DFT results

| Formula | Symmetry | Case | Theory | Remark | Result | measured |
|---|---|---|---|---|---|---|
| ordered W0.5Mo0.5Si2 | Cmme, no. 67 | - | PET-OMAD-S (machine-learned potential) | - | shear modulus (VRH average) 163.4 GPa; aggregate Young's modulus Y (VRH) 388.7 GPa; polycrystalline Poisson's ratio ν (Hill average) 0.189; speed of sound (longitudinal, polycrystalline) 7.236 km/s; aggregate shear-wave velocity VS 4.480 km/s; Debye temperature from elastic constants 620.3 K | - |
| In3PAsSb | Imm2, no. 44 | - | DFT-PBEsol | - | formation energy per atom -0.14 eV per atom | - |
| ordered InP0.5As0.25Sb0.25 | Pmm2, no. 25 | neutral antisite P on the In sublattice (P_In) (next to 1 As, 2 P and 1 Sb), 32-atom cell, chemical potentials of the pure elements | DFT-PBEsol | - | energy of formation 1.92 eV | - |
| HfTiN | Cmmm, no. 65 | - | rev-vdW-DF2 | - | DOS near EF (about ±0.2 eV) 0.451 states/eV per atom | - |
| α-quartz SiO2 | - | (0001) slab, 16.4 Å thick layer | DFT-PBEsol | - | ionization energy 8.39 eV | SiO2 (amorphous): ionisation energy 9.4 eV |
| trigonal Te | P3121 | - | DFT-HSE06 | - | calculated direct gap Eg,dir 0.629 eV | band gap 0.33 eV |
| InGaZnO4 | R3m, no. 160 | neutral antisite Zn on the Ga sublattice (Zn_Ga), 28-atom supercell | DFT-PBE | doubtful: the moment doesn't fit the electron count, so bands are partly filled on this k-mesh | cell spin magnetic moment 0.865 μ_B; largest single-site spin moment (m_max) 0.201 μ_B | - |
| Cr2F3Cl3 | R3, no. 146 | - | rev-vdW-DF2 | - | total magnetic moment per atom 0.75 μB per atom | - |
| 1T-NiTe2 | P-3m1, no. 164 | (10-10) slab, 16.6 Å thick layer | WC | - | calculated bandgap 0.00 eV | bulk NiTe2 (P-3m1): band gap 0 eV (a metal, no gap) |
| HfIr3 | Pm-3m | Ti substituting for Hf, 1 in 8 | LAK | - | DOS near EF (about ±0.4 eV) 0.640 states/eV per atom | - |
| InGaAlBSb4 | Cm, no. 8 | Ge dopant on a Ga site (Ge_Ga), on 1 of 4 sublattice sites | SevenNet-0 (machine-learned potential) | - | substitution energy E_sub 0.44 eV | - |
| ordered Si0.25Ge0.75O2 | P3, no. 143 | - | r2SCANh | - | calculated bandgap 4.85 eV | - |
| β-MoTe2 | - | two-dimensional structure, 3L | r2SCAN+rVV10 | - | cleavage energy 0.36 J/m² | - |
| cubic BaCl2 | - | K dopant on a Ba site (K_Ba), 12.5% K doping | DFT-HSE06 | - | calculated largest energy gap near the Fermi level 6.496 eV; calculated E_gap (HOMO-LUMO) 0.000 eV; cell spin magnetic moment 0.994 μ_B; largest single-site spin moment (m_max) 0.092 μ_B | - |
| ordered AlP0.2As0.8 | R3m, no. 160 | - | DFT-PBE | - | aggregate shear-wave velocity VS 3.498 km/s; Debye temperature from elastic constants 406.9 K | - |
| In2GaPAs2 | Imm2 | - | DFT-PBEsol | without LO-TO splitting | maximum zone-center phonon frequency (no LO-TO splitting) 315 cm^-1 | - |
| LaAu2Si2 | I4/mmm, no. 139 | In dopant on a Si site (In_Si), -1% biaxial strain in the (001) plane, 1/10 doping | DFT-PBEsol | - | substitution energy E_sub 0.69 eV | - |
| GaP | I-4m2, no. 119 | neutral P self-interstitial (P_i), +1.2% biaxial (001) strain, 32-atom supercell, P-rich conditions | rSCAN | doubtful: it includes the strain energy of another functional's geometry | energy of formation 3.96 eV | - |
| ZrRe2 | P63/mmc | neutral Re vacancy (site 2 of 2), 36-atom cell, Zr-rich | PET-MAD-S 1.6 (machine-learned potential) | - | energy of formation 1.73 eV | - |
| GeSi5 | Imm2, no. 44 | Mg dopant on a Si site (Mg_Si) (next to 2 Ge and 2 Si), on 1 of 25 sublattice sites | r2SCAN0 | - | calculated largest energy gap near the Fermi level 0.848 eV; calculated E_gap (HOMO-LUMO) 0.000 eV; cell spin magnetic moment 0.000 μ_B; largest single-site spin moment (m_max) 0.000 μ_B | - |
| ordered Cd0.2Zn0.8Te0.5S0.1Se0.4 | Pm, no. 6 | - | DFT (LDA) | - | crystal density 5.735 g/cm3; average nearest-neighbor distance 2.464 Å; a-axis length 7.147 Å; b-axis lattice constant 4.142 Å; c lattice constant 17.12 Å; β (conventional cell) 97.99 ° | - |
| GaAlNP | R3m, no. 160 | (11-20) slab, 8.6 Å thick layer | DFT (LDA) | - | ionization energy 4.76 eV | - |
| ordered BaZr0.5Ti0.5O3 | Cm, no. 8 | neutral O vacancy (V_O) (next to 2 Zr), 30-atom supercell | PBEsol+U | doubtful: the moment doesn't fit the electron count, so bands are partly filled on this k-mesh | cell spin magnetic moment 1.674 μ_B; largest single-site spin moment (m_max) 0.292 μ_B | - |
| VF4 | P2_1/c, no. 14 | two-dimensional structure, 1 layer thick | PBE+D3(BJ) | - | formation energy per atom -2.68 eV per atom | - |